In the lab, KCl (Fm-3m) shows an electron affinity of 0.413 eV. At the PBE+D3(BJ) level, a (001)-oriented surface of rock salt KCl (film 18.7 angstroms in thickness) shows a conduction band minimum below the vacuum level of 1.1 eV.

At the DFT-PBE level, Ag$_4$MgLi$_3$ [Im$\bar{3}$m, #229] shows a Γ-point frequency of the computational cell's topmost phonon branch of 312.9 cm⁻¹ and an enthalpy of mixing ΔH$_{mix}$ from the Pm$\bar{3}$m end members MgAg and LiAg of 6.064 meV atom⁻¹.

According to DFT-PBEsol, a (100)-oriented surface of NiRuSi$_4$ [C2/m, #12] (film 6.2 angstroms in thickness) has a surface formation energy of 1.4 J/m².

When bulk GeBiSbTe4 (trigonal, R-3m) is measured, the band gap is 0.2 eV. At the RPBE level, a two-dimensional crystal of GeBiSbTe₄ [Pm, no. 6] (layer count 1) shows a calculated E$_g$ of 0.4 eV.

At the RPBE level, Sn$_4$Pb$_2$S$_3$Se$_3$ [Pm, #6] shows a calculated E$_{gap}$ (HOMO-LUMO) of 0.101 eV.

According to PET-OMAD-S (machine-learned potential), In4SbAsP2 [P-42m] has a V/N of 28 Å^3/atom.

At the MACE-MPA-0+D3(BJ) (machine-learned potential) level, a sheet of beta-GaSe [P63/mmc] (2 layers) shows a cleavage energy E$_{cl}$ of 0.3 J/m².

According to r2SCAN+rVV10, a neutral vacancy on the S sublattice (V$_\text{S}$) in Mo$_2$STe$_3$ [P3m1, #156] (calculated in a cell of 24 atoms) (remark: doubtful) has a total spin moment m$_s$ of the cell of 0.125 μ_B and a largest atomic spin magnetic moment of 0.067 μ_B.

At the DFT-r2SCAN level, CsSnI2Cl [P4/mmm] shows a mass density of 4.107 g/cm^3, a mean distance to the closest neighbouring atom of 3.201 Å, a lattice parameter along the a axis of 6.290 Å, a length of lattice vector c of 5.528 Å, an avg. distance from I to its 2 NNs of 3.145 Å and an avg. distance from Cl to its 2 NNs of 2.764 Å.

According to DFT-HSE06, a sheet of PtZrS$_2$Se$_2$ (remark: doubtful) has a conduction band minimum below the vacuum level of 5.0 eV.

According to PBE+D3(BJ), a (11$\bar{2}$0)-oriented surface of wurtzite MgSe (film 6.3 angstroms in thickness) has an ionisation energy of 6.0 eV.

In experiments on the (111) surface of Fe (Im-3m), the work function is 4.81 eV (bcc, single crystal, (111) face, photoemission). According to DFT-PBEsol, a (111)-oriented surface of alpha-Fe (film 5.6 angstroms in thickness) has a work function of 4.1 eV.

According to DFT-r2SCAN, ZrMnO$_3$ [R3c, #161] has a largest atomic spin magnetic moment of 4.467 μ_B.

In the lab, AlN (P63mc) shows an ionisation energy of 9.5 eV (air-exposed epitaxial film, unchanged after sputter and anneal, synchrotron ARUPS). According to DFT-HSE06, the (110) surface of AlN [F-43m] (9.3 Å film) has an ionisation energy of 6.6 eV.

According to DFT (LDA), Al$_3$InO$_6$ [R3, #146] has a formation energy per atom of -3.1 eV per atom.

According to DFT-PBEsol, a (110)-oriented surface of Co$_3$IrRu [I4mm, #107] (film 5.5 angstroms in thickness) has a work function of 5.1 eV.

According to DFT-PBE, a sheet of WSSe (remark: doubtful) has a conduction band minimum below the vacuum level of 3.4 eV.

At the PET-OMat-S (machine-learned potential) level, a neutral vacancy on the Bi sublattice (V$_\text{Bi}$) in BiRuY [F$\bar{4}$3m, #216] (24-atom cell, chemical potentials of the pure elements) shows a formation energy of 2.7 eV.

According to DFT-PBEsol, PbSi$_4$C$_5$ [I$\bar{4}$, #82] has a lattice parameter along the a axis of 7.132 Å and a length of lattice vector c of 4.536 Å.

Experimentally, undoped PbS0.5Se0.5 (alloy, Fm-3m) has a band gap of 0.33 eV (300 K). According to mBJ, a neutral Pb interstitial (Pb$_\text{i}$) in Pb$_2$SSe [R$\bar{3}$m, #166] (calculated in a cell of 28 atoms) has a calculated largest eigenvalue gap in the neighborhood of the Fermi level of 0.708 eV and a calculated E$_{gap}$ (HOMO-LUMO) of 0.708 eV.

At the WC level, a (010)-oriented surface of marcasite FeTe$_2$ (film 18.5 angstroms in thickness) (remark: doubtful) shows a work function of 4.8 eV.

At the DFT-PBE level, a (0001)-oriented surface of SnMn$_3$ [P6$_3$/mmc, #194] (film 4.2 angstroms in thickness) shows a magnetization M of 2.1 μB/atom.

According to revPBE, a (110)-oriented surface of InAgTi$_2$ [P4mm, #99] (film 9.3 angstroms in thickness) (remark: doubtful: it includes the strain energy of another functional's geometry) has a surface formation energy of 1.0 J/m².

According to DFT-PBE, a neutral vacancy on the H sublattice (V$_\text{H}$) (next to 1 Al and 1 Ga) in GaAlH$_6$ [Imma, #74] (32-atom cell, chemical potentials of the pure elements) has a formation energy of 0.8 eV.